Simulation summary

DFT-PBEsol gives InGa3As3Bi in Amm2 (at 4 GPa) a longest distance from Ga to its first shell of neighbours of 2.642 Å and a change in volume of -5.906 %.
DFT-PBEsol predicts that Zn4S2SeTe in No. 25 (-2% isotropic strain within the (010) plane) has an energy relative to the unstrained cell of 7.253 meV/atom and a mean in-plane stress, positive in tension of -2.534 GPa.
DFT-PBEsol gives SnSi7 in No. 156 a density of 3.040 g/cm³, a mean distance to the nearest neighbour of 2.381 Å, a lattice constant a of 3.912 Å, a lattice constant c of 13.00 Å and a mean distance from the Sn site to its 4 nearest neighbours of 2.523 Å.
DFT-PBE gives LaNiAl in No. 62 a formation energy of -0.5 eV/atom.
DFT-PBE gives Al3C2F in No. 115 a volume of 11 Å³/atom.
DFT-PBE predicts that Hf2SnSiO8 in I-4m2 (+1.5% biaxial strain in the (001) plane) has a mean electron effective mass of 0.54 m_e.
B3LYP predicts that In3GaN4 in No. 215 has a calculated band gap of 1.2 eV.
DFT (LDA) predicts that AlB2As3 in No. 187 (6 GPa) has a density of states within about 0.4 eV of the Fermi level of 0.255 states/eV per atom.
DFT (LDA) predicts that NaCl-type barium telluride has a calculated smallest direct gap of 1.679 eV.
GW (G0W0 from PBE) gives K2HF in No. 123 (+2% isotropic strain within the (110) plane) a calculated smallest direct gap of 7.207 eV.
DFT-PBE predicts that WC-type niobium nitride (+1% axial strain along [0001] at fixed cross-section) has a density of states within about 0.2 eV of the Fermi level of 0.107 states/eV per atom, an energy relative to the unstrained cell of 2.416 meV/atom and a uniaxial stress, positive in tension of 7.251 GPa.
CHGNet 0.3.0 (machine-learned potential) predicts that La2FeGaO6 in No. 148 (remark: not the ground state; without LO-TO splitting) has a highest zone-center phonon frequency of 689 cm-1.
rev-vdW-DF2 predicts that germanium selenide in No. 194 has a volume of 23 Å³/atom. In the lab, GeSe (Pnma) shows a volume of 22.57 Å³/atom (diffraction).
DFT-PBEsol predicts that KAgB2H8 in No. 156 has a volume of 13 Å³/atom.
revTPSS gives HfTaSi4 in No. 22 a density of states within about 0.2 eV of the Fermi level of 0.231 states/eV per atom.
DFT-PBE predicts that La2MgMoO6 in No. 148 has a density of 6.418 g/cm³, a mean distance to the nearest neighbour of 2.109 Å, a lattice constant a of 5.713 Å, a lattice constant c of 13.57 Å and a mean distance from the Mg site to its 6 nearest neighbours of 2.072 Å.
WC predicts that gallium oxide in No. 167 (cell parameters taken from Fe2O3) has a calculated smallest direct gap of 4.521 eV. When unstrained Ga2O3 (corundum, R-3c) is measured, the smallest direct gap is 5.32 eV.
DFT-r2SCAN predicts that cubic ReO3 in Pm-3m (+2% uniaxial strain along [001]) has a lowest optical phonon at the zone centre (negative if imaginary) of 281.1 cm⁻¹.
SevenNet-0 (machine-learned potential) gives KTe2O6 in Fd-3m a volume of 16 Å³/atom. Experiment gives KTe2O6 (C2/m) a volume of 14.34 Å³/atom (diffraction).
PBE+D3(BJ) predicts that phosphorus in No. 64 (+1.6% isotropic strain within the (010) plane) (remark: without LO-TO splitting) has a highest zone-center phonon frequency of 449 cm-1. Measurements on unstrained P (orthorhombic A17 black phosphorus, Cmce) find a highest zone-centre phonon of 467 cm⁻¹ (Raman).
DFT-PBE predicts that BaCaHg2O4 in No. 123 has a formation energy of -1.4 eV/atom.
HSE06@PBE predicts that β-NaFeO2-type magnesium silicon nitride has a calculated smallest direct gap of 5.937 eV. When MgSiN2 (Pna21) is measured, the smallest direct gap is 6.35 eV (film, optical transmittance).
DFT-PBEsol predicts that NaKNiF4 in I4mm (remark: doubtful) has a mean electron effective mass of 1.49 m_e.
DFT-PBE gives Ti4C3 in No. 166 a density of 4.249 g/cm³, a mean distance to the nearest neighbour of 2.081 Å, a lattice constant a of 3.544 Å, a lattice constant c of 24.53 Å and a mean distance from the Ti site to its first shell of neighbours of 2.068 Å.